| formula | space group | case | functional | remark | result | experiment |
|---|---|---|---|---|---|---|
| InMn$_{31}$N$_{32}$ | I4/mmm | - | r²SCAN | - | formation energy -0.55 eV/atom | - |
| FeLaSi | P4/nmm | - | r²SCAN | - | density 5.97 g/cm³; energy above competing phases 62 meV/atom; cohesive energy 4.90 eV/atom; states at Fermi level 0.74 per eV per atom | - |
| Ga$_{2}$Co$_{5}$Mn | I4/mmm | - | r²SCAN | - | theoretical band gap 0.00 eV | - |
| rock-salt SrTe | Fm-3m | - | r²SCAN | - | net magnetic moment 0.00 μB/atom | - |
| Ga$_{3}$Nb$_{2}$Zr$_{3}$ (10-12) surface | P6$_{3}$/mcm | - | r²SCAN | - | surface energy 2.13 J/m2 | - |
| TaPt3 | P21/m | (100) surface | the study of adsorption in BEEF-vdW (on RPBE's structures) | - | spread of the adsorption energy of O over BEEF-vdW's ensemble 0.22 eV | - |
| K2ZnSiTe4 | I-42m | - | HSE | - | net magnetic moment 0.00 μB/atom | - |
| SrGa2O4 | Pnma | - | r²SCAN | - | volume 11.0 Å³/atom | SrGa2O4 (P21/c): volume 14.42 Å³/atom (diffraction) |
| Nd$_{3}$SbSe$_{2}$ | Immm | - | r²SCAN | - | volume 28.7 Å³/atom | - |
| pyrite-type RhTe$_{2}$ (210) surface | - | - | r2SCAN+rVV10 | - | work function 4.79 eV | - |
| NbSbO5 | C2/c | - | r²SCAN | - | free energy of adsorbed OH 2.33 eV; overpotential of oxygen evolution 1.10 V; free energy of the step from OH to O 2.16 eV; distance from 1.6 eV of the free energy of the step from OH to O 0.56 eV | - |
| FeSi-type RuSi (100) surface | P2$_{1}$3 | - | r2SCAN+rVV10 | about 0.7 eV more on a face of like energy | semilocal electron affinity 4.48 eV; semilocal ionisation energy 4.78 eV | - |
| NaH$_{2}$AsO$_{4}$·H$_{2}$O | P2$_{1}$/m | - | r2SCAN+rVV10 | - | shear modulus 17 GPa; Young's modulus 44 GPa | - |
| Mo2GaC MAX phase | P63/mmc | - | r²SCAN | - | net magnetic moment 0.00 μB/atom | - |
| Ga$_{2}$CuLa | Cmmm | nitrogen interstitial | r²SCAN | - | binding energy of one added N atom 1.20 eV; volume that one added N atom takes up 1.1 Å³; change of the cell's net moment with one N atom added 0.00 μB | - |
| Y3ThBi4 | Cmmm | - | r2SCAN+rVV10 | - | formation energy -1.05 eV/atom | - |